Task: estimate the PBEsol result for rhombohedral Ga<sub>5</sub>N<sub>3</sub>As<sub>2</sub> [#160] (at 7.5 GPa) (remark: without LO-TO splitting).
Answer: highest zone-center phonon 659 cm⁻¹

Task: estimate the PBEsol result for Au2GaAlSe4 [I-42m] (remark: without LO-TO splitting).
Answer: highest zone-center phonon 337 cm⁻¹

Task: estimate the PBEsol result for GaB4As3PSb [P1] (-2.4% uniaxial strain along [100]) (remark: without LO-TO splitting).
Answer: highest zone-center phonon 709 cm⁻¹

Task: estimate the HISS result for trigonal MgCdZnO<sub>3</sub> [#164] (remark: without LO-TO splitting).
Answer: highest zone-center phonon 651 cm⁻¹

Q: What does HSE06 give for hexagonal Ta<sub>4</sub>Cr<sub>3</sub> [#191] (+3.6% uniaxial strain along [0001]) (remark: without LO-TO splitting)?
A: The highest zone-center phonon is 322 cm⁻¹.

Q: What does PBEsol give for ferroelectric LiTaO<sub>3</sub> (-0.8% biaxial strain in the (10-10) plane) (remark: without LO-TO splitting)?
A: The highest zone-center phonon is 909 cm⁻¹.

Q: What does HSE06 give for In2MnZnF6 [Fm-3m] (remark: without LO-TO splitting)?
A: The highest zone-center phonon is 464 cm⁻¹.

Q: What does rVV10 give for orthorhombic AgNCO [#63] (-0.8% biaxial strain in the (010) plane) (remark: without LO-TO splitting)?
A: The highest zone-center phonon is 2095 cm⁻¹.

Task: estimate the HSE06+D3 result for LiO2Cl [Cmcm] (at 2 GPa) (remark: without LO-TO splitting).
Answer: highest zone-center phonon 899 cm⁻¹

Q: What does r2SCAN give for orthorhombic TaSi [#62] (remark: without LO-TO splitting)?
A: The highest zone-center phonon is 449 cm⁻¹.

Task: estimate the MACE-MPA-0 (machine-learned potential) result for tetragonal MnPtO<sub>4</sub> [#109] (remark: without LO-TO splitting).
Answer: highest zone-center phonon 620 cm⁻¹

Task: estimate the CHGNet 0.3.0 (machine-learned potential) result for Nb3CuAu2Zn6 [Cmmm] (-3.6% uniaxial strain along [010], other dimensions held) (remark: without LO-TO splitting).
Answer: highest zone-center phonon 205 cm⁻¹

Task: estimate the PBEsol result for Al2NP [R3m] (at 2.5 GPa) (remark: without LO-TO splitting).
Answer: highest zone-center phonon 654 cm⁻¹

Q: What does r2SCAN give for BaCaLi2Zn2 [P-3m1] (remark: without LO-TO splitting)?
A: The highest zone-center phonon is 303 cm⁻¹.

Task: estimate the r2SCAN+D3(BJ) result for rhombohedral ZrOHI [#166] (at 4 GPa) (remark: without LO-TO splitting).
Answer: highest zone-center phonon 1310 cm⁻¹

Q: What does PET-OMAD-S (machine-learned potential) give for rhombohedral Ta<sub>2</sub>W<sub>3</sub> [#166] (remark: without LO-TO splitting)?
A: The highest zone-center phonon is 195 cm⁻¹.

Task: estimate the HISS result for cubic Li<sub>3</sub>Tl [#225] (+1% biaxial strain in the (111) plane, other dimensions held) (remark: without LO-TO splitting).
Answer: highest zone-center phonon 344 cm⁻¹

Q: What does GAM give for Mn3Ru [Pm-3m] (remark: doubtful; without LO-TO splitting)?
A: The highest zone-center phonon is 222 cm⁻¹.

Q: What does Stillinger-Weber (force field) give for rhombohedral ordered Hg<sub>0.25</sub>Zn<sub>0.75</sub>Se<sub>0.25</sub>Te<sub>0.75</sub> [#160] (remark: without LO-TO splitting)?
A: The highest zone-center phonon is 302 cm⁻¹.

Q: What does r2SCAN+D3(BJ) give for orthorhombic VClBr<sub>3</sub> [#31] (at 2 GPa) (remark: without LO-TO splitting)?
A: The highest zone-center phonon is 475 cm⁻¹.

Q: What does PET-OMAD-S+D3(BJ) (machine-learned potential) give for tetragonal As1 Ga1 S4 [#82] (remark: doubtful: it relaxed to a cell whose proportions differ from the given one's by over 8%; without LO-TO splitting)?
A: The highest zone-center phonon is 400 cm⁻¹.

Q: What does PBEsol give for tetragonal InGa<sub>2</sub>P<sub>2</sub>As [#119] (at 0.5 GPa) (remark: without LO-TO splitting)?
A: The highest zone-center phonon is 350 cm⁻¹.

Q: What does PBEsol give for Ta3WMo2 [P4/mmm] (remark: without LO-TO splitting)?
A: The highest zone-center phonon is 233 cm⁻¹.

Q: What does r2SCAN give for monoclinic Ag<sub>2</sub>GeS<sub>3</sub> [#9] (+1% biaxial strain in the (010) plane) (remark: without LO-TO splitting)?
A: The highest zone-center phonon is 411 cm⁻¹.

Task: estimate the r2SCAN result for In5AlP4Sb2 [P3m1] (-0.75% uniaxial strain along [1-100]) (remark: without LO-TO splitting).
Answer: highest zone-center phonon 428 cm⁻¹

Task: estimate the PBEsol result for EuGe2-type BaSi<sub>2</sub> (remark: without LO-TO splitting).
Answer: highest zone-center phonon 416 cm⁻¹
As measured, BaSi2 (orthorhombic, Pnma) has a highest zone-centre phonon of 486 cm⁻¹ (film, Raman microscopy).

Task: estimate the MACE-MPA-0 (machine-learned potential) result for cubic MnRhTe [#216] (remark: without LO-TO splitting).
Answer: highest zone-center phonon 178 cm⁻¹

Q: What does r2SCAN give for monoclinic K<sub>4</sub>HClBr<sub>2</sub> [#10] (+2.25% biaxial strain in the (001) plane) (remark: without LO-TO splitting)?
A: The highest zone-center phonon is 473 cm⁻¹.

Task: estimate the PBEsol result for triclinic ordered Mg<sub>0.5</sub>Zn<sub>0.5</sub>SiSb<sub>1.5</sub>P<sub>0.5</sub> [#1] (+1.6% uniaxial strain along [001]) (remark: without LO-TO splitting).
Answer: highest zone-center phonon 419 cm⁻¹

Q: What does r2SCAN give for VInAsF6 [P3] (on the lattice of VInSbF6) (remark: without LO-TO splitting)?
A: The highest zone-center phonon is 562 cm⁻¹.

Task: estimate the r2SCAN result for 2H-CuAlO<sub>2</sub> (+1% biaxial strain in the (11-20) plane) (remark: without LO-TO splitting).
Answer: highest zone-center phonon 849 cm⁻¹
Experimentally, unstrained CuAlO2 (delafossite, R-3m) has a highest zone-centre phonon of 767 cm⁻¹ (powder, Raman spectroscopy).

Task: estimate the PBEsol result for orthorhombic ordered Be<sub>2</sub>Zr<sub>0.5</sub>Ti<sub>0.5</sub> [#71] (+1% biaxial strain in the (001) plane) (remark: without LO-TO splitting).
Answer: highest zone-center phonon 637 cm⁻¹